Mn₂CoNi₉ [P4/mmm] by r2SCAN meta-GGA -> density of states within about 0.4 eV of the Fermi level 0.738 states/eV per atom, spin polarisation near the Fermi level -56.99 %, largest spin moment on one atom 3.651 μB
NbMoC₂ [P6̄] by OFR2 (remark: doubtful: the average over energy may be far from the value at the Fermi level itself, and can even change the other way) -> density of states within about 0.4 eV of the Fermi level 0.579 states/eV per atom
Ga3B3As4Sb2 [P3m1], on the lattice of Al3B3As4Sb2 by r2SCAN+D3(BJ) -> density of states within about 0.4 eV of the Fermi level 0.102 states/eV per atom
Ti₃TaC₃ [Cmcm] by r2SCAN meta-GGA -> density of states within about 0.4 eV of the Fermi level 0.344 states/eV per atom, shear modulus (Hill average) 145.6 GPa, Young's modulus (Hill average) 362.2 GPa, Poisson's ratio (Hill average) 0.244, longitudinal speed of sound in a polycrystal 7.641 km/s, transverse speed of sound in a polycrystal 4.447 km/s
Pt3O4 [Pm-3n] by DFT (PBEsol) -> density of states within about 0.4 eV of the Fermi level 0.670 states/eV per atom
W₄Nb₃ReSn₄ [Amm2] by DFT (PBEsol) -> density of states within about 0.4 eV of the Fermi level 0.567 states/eV per atom
BaFeCoP₂ [C2] by r2SCAN+rVV10 -> density of states within about 0.4 eV of the Fermi level 0.497 states/eV per atom
Na₂Fe₂OSe₂ [I4/mmm], up-up-down-down spin configuration by DFT (PBEsol) -> density of states within about 0.4 eV of the Fermi level 0.593 states/eV per atom, largest spin moment on one atom 3.240 μB, energy relative to the parallel start -7.226 meV per Fe atom [experiment: Na2Fe2OSe2 (I4/mmm): ordered moment = 3 μB (powder, for Fe, 57Fe Mössbauer hyperfine field extrapolated to 0 K)]
TaMoN₂ [Pmm2], Pmm2 configuration, 50% heteroatomic pairs by r2SCAN meta-GGA -> density of states within about 0.4 eV of the Fermi level 0.381 states/eV per atom, energy relative to the Pmm2 order with 17% unlike pairs -12.52 meV/atom
TaMo₂PtSe₈ [P2/m] by SOGGA -> density of states within about 0.4 eV of the Fermi level 0.597 states/eV per atom
Co₈Li₃ZnGe₄ [I4/mmm] by rev-vdW-DF2 -> density of states within about 0.4 eV of the Fermi level 0.628 states/eV per atom
VBr₃ [C2/m], FM ordering by rVV10 -> density of states within about 0.4 eV of the Fermi level 0.820 states/eV per atom, spin polarisation near the Fermi level 100 %, largest spin moment on one atom 1.913 μB
ordered Cd₂SnSe₀.₅Te₂.₅ [P3m1], at the lattice parameters of Pb₄Sn₂SeTe₅ by r2SCAN meta-GGA -> density of states within about 0.4 eV of the Fermi level 0.129 states/eV per atom
Mg₃HfIr₈ [P3m1] by vdW-DF -> density of states within about 0.4 eV of the Fermi level 0.617 states/eV per atom
CoPd2 [Cmcm], spins parallel by OFR2 -> density of states within about 0.4 eV of the Fermi level 1.076 states/eV per atom, spin polarisation near the Fermi level -65.44 %, largest spin moment on one atom 2.066 μB
ScNbRu [Pmmm] by DFT-LDA -> density of states within about 0.4 eV of the Fermi level 0.832 states/eV per atom
Ir2CoPt [P4mm], spins parallel by HSE06 hybrid DFT -> density of states within about 0.4 eV of the Fermi level 0.569 states/eV per atom, spin polarisation near the Fermi level -14.02 %, largest spin moment on one atom 2.291 μB
FeBiO4 [I41/a], at 1.5 GPa by HSE06 hybrid DFT (remark: doubtful: the run may have ended in a false, metastable or unconverged electronic or spin state) -> density of states within about 0.4 eV of the Fermi level 0.093 states/eV per atom, spin polarisation near the Fermi level -44.07 %, largest spin moment on one atom 3.089 μB
Ir4Mn [C2/m], at 2 GPa by DFT (PBEsol) -> density of states within about 0.4 eV of the Fermi level 0.945 states/eV per atom, largest spin moment on one atom 2.183 μB
MnWCr₄ [Pmma] by DFT (PBEsol) -> density of states within about 0.4 eV of the Fermi level 1.070 states/eV per atom, spin polarisation near the Fermi level -11.95 %, largest spin moment on one atom 2.557 μB
CoRuAg₁₆ [C2/m] by HSE06 hybrid DFT -> density of states within about 0.4 eV of the Fermi level 0.261 states/eV per atom, spin polarisation near the Fermi level -11.07 %, largest spin moment on one atom 2.027 μB
NbSn₂ [Fddd], at 2 GPa by r2SCAN meta-GGA -> density of states within about 0.4 eV of the Fermi level 0.487 states/eV per atom
W2V2SSe7 [P3m1] by DFT-LDA -> density of states within about 0.4 eV of the Fermi level 0.398 states/eV per atom, spin polarisation near the Fermi level -6.52 %, largest spin moment on one atom 0.561 μB
Fe6CoNi5 [P2/m], at 3 GPa by DFT (PBEsol) -> density of states within about 0.4 eV of the Fermi level 0.964 states/eV per atom, spin polarisation near the Fermi level -17.64 %, largest spin moment on one atom 2.506 μB